Calculated properties

formula, symmetry, system, theory, remark, result, measured
Al2GaP2As, "Cm, monoclinic", -, DFT (PBEsol), -, isotropic aggregate V_P 6.444 km/s; transverse acoustic velocity v_T in polycrystalline form 3.651 km/s; Debye temperature from elastic constants 437.1 K, -
LiAu3, Pm-3m, -, DFT (PBEsol), without LO-TO splitting, ω_max(Γ) 303 cm⁻¹, -
AlCu2Ru, "F-43m, cubic", -, DFT (PBEsol), without LO-TO splitting, ω_max(Γ) 317 cm⁻¹, -
hexagonal diamond Si, P63/mmc, at 4 GPa, EDIP (force field), -, atomic volume 19.2 Å³/atom, Si (Fd-3m) at ambient pressure: volume = 20.02 Å³/atom (diffraction)